Volume, by material and method

C5H6N2 (P212121)
- calculated, r2SCAN+rVV10: 8.62 Å³/atom
- experiment: 9.18 Å³/atom (150 K, diffraction)

C3H7N3O4S (P21/c)
- calculated, r2SCAN+rVV10: 9.04 Å³/atom
- experiment: 9.39 Å³/atom (130 K, diffraction)

UO2(O2)·4H2O (C2/c)
- calculated, r2SCAN+rVV10: 9.36 Å³/atom
- calculated, r²SCAN: 9.78 Å³/atom
- experiment: 9.79 Å³/atom (diffraction)

InSb2S4Cl (C2/m)
- calculated, optB86b-vdW: 24.25 Å³/atom
- calculated, PBE0: 25.59 Å³/atom
- calculated, r²SCAN: 25.24 Å³/atom
- experiment: 24.32 Å³/atom (293 K, diffraction)

Tl3AsSe3 (R3m)
- calculated, HSE: 30.88 Å³/atom
- calculated, GGA-PBE: 31.45 Å³/atom
- calculated, PBE0: 30.75 Å³/atom
- experiment: 28.50 Å³/atom (diffraction)

Th2Zn17 (R-3m)
- calculated, GGA-PBEsol: 15.64 Å³/atom
- calculated, MACE-MPA-0 (machine-learned potential): 16.57 Å³/atom
- calculated, r²SCAN: 15.95 Å³/atom
- experiment: 16.35 Å³/atom (diffraction)

Tm2In (P63/mmc)
- calculated, GGA-PBEsol: 27.34 Å³/atom
- calculated, r²SCAN: 26.65 Å³/atom
- calculated, PET-OMat-S (machine-learned potential): 27.15 Å³/atom
- experiment: 26.58 Å³/atom (diffraction)

ZrMo2O8 (C2/c)
- calculated, HSE: 13.1 Å³/atom
- calculated, r²SCAN: 13.07 Å³/atom
- calculated, GGA-PBE: 13.42 Å³/atom
- experiment: 13.00 Å³/atom (diffraction)